| formula | symmetry | system | theory | remark | result | expt. |
|---|---|---|---|---|---|---|
| rhombohedral double perovskite BiBa<sub>2</sub>SbO<sub>6</sub> | - | under biaxial strain of +0.5% in the (0001) plane | hybrid DFT (HSE06) | - | theoretical energy gap 2.91 eV | - |
| CrMo<sub>2</sub>Nb<sub>3</sub>C<sub>2</sub>N<sub>4</sub> | Cm, No. 8 | - | hybrid DFT (HSE06) | - | formation energy from the elements -0.42 eV atom⁻¹ | - |
| Ge<sub>2</sub>Ga<sub>2</sub>Te<sub>5</sub> | P-3m1, No. 164 | under biaxial strain of +1% in the (0001) plane | MN15-L | - | density of states within about 0.2 eV of the Fermi energy 0.303 states/eV per atom | - |
| NiAuP | P4/nmm, No. 129 | - | DFT (PBEsol) | - | density of states within about 0.2 eV of the Fermi energy 0.670 states/eV per atom | - |
| AgLiB<sub>2</sub>S<sub>4</sub> | I-4, No. 82 | sheared by +3.38% between the [110] and [001] axes | GLLB-SC | doubtful | hole effective mass (harmonic mean over directions) 1.151 m0 | - |
| NbNaSe<sub>2</sub> | P-6m2, No. 187 | - | hybrid DFT (HSE06) | - | V/N 20.3 Å^3/atom | NbNaSe2 (P63/mmc): volume 20.10 Å³/atom (diffraction) |
| C<sub>12</sub>H<sub>12</sub>S<sub>4</sub> | P2<sub>1</sub>/c, No. 14 | - | DFT (LDA) | - | hole effective mass (harmonic mean over directions) 0.736 m0 | - |
| C<sub>4</sub>H<sub>5</sub>BrN<sub>2</sub>O | P-1, No. 2 | under an applied pressure of 2 GPa | r2SCAN+rVV10 | - | V/N 9.5 Å^3/atom | C4H5BrN2O (P-1) at ambient pressure: volume 11.53 Å³/atom (293 K, diffraction) |
| Bi<sub>2</sub>Si<sub>3</sub>O<sub>9</sub> | P6<sub>3</sub>/m, No. 176 | under biaxial strain of -1.5% in the (10-10) plane | DFT (PBEsol) | - | hole effective mass (harmonic mean over directions) 1.723 m0; E(ε) − E(0) 3.088 meV per atom; average in-plane stress (tensile positive) -2.103 GPa | - |
| Sn<sub>3</sub>Ge<sub>3</sub>Se<sub>5</sub>Te | P4mm, No. 99 | - | DFT (PBEsol) | - | theoretical energy gap 0.00 eV | - |
| Sm2Au2In | Cmmm | - | SOGGA11 | - | density of states within about 0.2 eV of the Fermi energy 3.469 states/eV per atom; spin polarisation in the vicinity of the Fermi level 84.65 %; highest spin magnetic moment among all atomic sites 5.392 μ_B | - |
| Zn<sub>2</sub>PdCu<sub>3</sub>Ca | Fmm2, No. 42 | ε<sub>biax</sub> = +1.6% in the (001) plane, all other strains zero | SevenNet-0 (machine-learned potential) | - | E(ε) − E(0) 4.935 meV per atom; average in-plane stress (tensile positive) 2.965 GPa | - |
| WNiSr<sub>2</sub>O<sub>6</sub> | I4/m, No. 87 | +1% axial strain in the [001] direction | HSEsol | - | total magnetic moment per atom 0.20 μB per atom | - |
| CdPb<sub>5</sub>Te<sub>6</sub> | P-3m1, No. 164 | under an applied pressure of 2 GPa | DFT (r2SCAN) | - | V/N 32.3 Å^3/atom | - |
| GaHf<sub>2</sub>C | R3m, No. 160 | - | hybrid DFT (HSE06) | - | second-order elastic constant C<sub>13</sub> 62.67 GPa; second-order elastic constant C<sub>33</sub> 278.9 GPa; second-order elastic constant C<sub>44</sub> 92.36 GPa; Poisson's ratio (Voigt–Reuss–Hill average) 0.201; v<sub>L</sub> (polycrystal) 5.093 km s⁻¹; v<sub>t</sub> (polycrystal) 3.115 km s⁻¹ | - |
| W2N3Br3 | Pm | - | SCAN | - | density of states within about 0.2 eV of the Fermi energy 0.348 states/eV per atom | - |
| AlGaAu<sub>2</sub>Y | P4/nmm, No. 129 | under biaxial strain of -0.8% in the (001) plane | DFT (PBEsol) | - | theoretical energy gap 0.00 eV | - |
| AuSrO<sub>2</sub> | R-3m, No. 166 | - | DFT (PBEsol) | without LO-TO splitting | highest optical phonon frequency at Γ 679 1/cm | - |
| PbZrN2 | I-42d | - | DFT (PBEsol) | doubtful: the gap is so narrow that the bands may be crossed or inverted | theoretical smallest direct gap 0.578 eV | - |
| Sr3CdO4 | Pm-3m | - | GW (G₀W₀@r2SCAN) | - | theoretical energy gap 1.71 eV | - |
| Pb<sub>6</sub>S<sub>5</sub>Se | C2/m, No. 12 | - | M06-SX | - | theoretical energy gap 0.93 eV | - |
| Al<sub>3</sub>Co<sub>2</sub>Ti<sub>3</sub> | P-62m, No. 189 | - | hybrid DFT (HSE06) | - | softest optical mode frequency at q = 0 (negative if unstable) 168.6 1/cm | - |
| LaB<sub>4</sub>C<sub>4</sub> | P-6m2, No. 187 | - | PBEsol+D3(BJ) | - | formation energy from the elements -0.02 eV atom⁻¹ | - |
| ZnRh<sub>2</sub>Nb | Fm-3m, No. 225 | - | DFT (r2SCAN) | - | a 6.168 Å; ρ 10.30 g/cm³; avg. NN distance r<sub>NN</sub> 2.671 Å | - |